At the HISS level, In3GaSe4 (space group R3m) shows a computed maximum bandgap in the neighbourhood of the Fermi energy of 1.004 eV and a computed electronic gap between occupied and empty levels of 1.004 eV.
According to r2SCAN meta-GGA, a substitutional rhodium impurity at the molybdenum site in scheelite-type SrMoO4 (Rh doping level: 12.5%) (remark: doubtful) has a computed maximum bandgap in the neighbourhood of the Fermi energy of 1.023 eV.
At the HSE06 hybrid DFT level, Ge substituting for As in Cd3AsI3 (space group Pm) (1 in 4) (remark: doubtful: a hybrid seldom loses a moment, so this one has probably kept a false state from its start) shows a computed maximum bandgap in the neighbourhood of the Fermi energy of 0.969 eV, a computed electronic gap between occupied and empty levels of 0.000 eV, a net spin magnetization integrated over the cell of 0.000 μ_B and a highest spin magnetic moment among all atomic sites of 0.000 μ_B.
According to SCAN+rVV10, NiAs-type BaO (space group P6_3/mmc) has a computed maximum bandgap in the neighbourhood of the Fermi energy of 2.852 eV and a computed electronic gap between occupied and empty levels of 2.852 eV. Measurements on BaO (rocksalt, Fm-3m) find a band gap of 4.0 eV.
At the HSE06 hybrid DFT level, RaCa2Sb2 (space group P-3m1) shows a computed maximum bandgap in the neighbourhood of the Fermi energy of 1.869 eV and a computed electronic gap between occupied and empty levels of 1.869 eV.
According to HSE06+D3(BJ), a neutral tellurium-on-sulfur antisite (site 2 of 2) in In6TeS2Se3 (space group Cm) (supercell of 36 atoms) has a computed maximum bandgap in the neighbourhood of the Fermi energy of 1.285 eV and a computed electronic gap between occupied and empty levels of 1.285 eV.
According to PBE0@PBE, Te substituting for S (site 4 of 6) in Sn2S3Se (space group P3m1) (1 in 18) has a computed maximum bandgap in the neighbourhood of the Fermi energy of 2.054 eV and a computed electronic gap between occupied and empty levels of 2.054 eV.
According to HSE06 hybrid DFT, wolframite-type NiMoO4 (space group P2/c) has a computed maximum bandgap in the neighbourhood of the Fermi energy of 2.491 eV, a computed electronic gap between occupied and empty levels of 2.491 eV and a highest spin magnetic moment among all atomic sites of 1.692 μ_B. Measurements on NiMoO4 (P2/c) find a band gap of 1.7 eV (polycrystal, 295 K, optical reflectance edge). Measurements on NiMoO4 (C2/m) find an ordered moment of 1.45 μB (for Ni, 1.5 K, neutron powder diffraction).
According to DFT (PBEsol), LaSi2TaO8 (space group I-4) has a computed maximum bandgap in the neighbourhood of the Fermi energy of 3.149 eV and a computed electronic gap between occupied and empty levels of 3.149 eV.
According to HSE06 hybrid DFT, LaZnSbS (space group R-3m) has a computed maximum bandgap in the neighbourhood of the Fermi energy of 0.327 eV and a computed electronic gap between occupied and empty levels of 0.327 eV.
At the DFT (PBEsol) level, In substituting for Ti in Ag4TiSe4 (space group I-42m) (1 in 4) shows a computed maximum bandgap in the neighbourhood of the Fermi energy of 0.426 eV and a computed electronic gap between occupied and empty levels of 0.000 eV.
According to r2SCANh, a neutral tellurium-on-palladium antisite in Li2PdTeO6 (space group R3) (supercell of 40 atoms) has a computed maximum bandgap in the neighbourhood of the Fermi energy of 1.995 eV and a computed electronic gap between occupied and empty levels of 1.995 eV.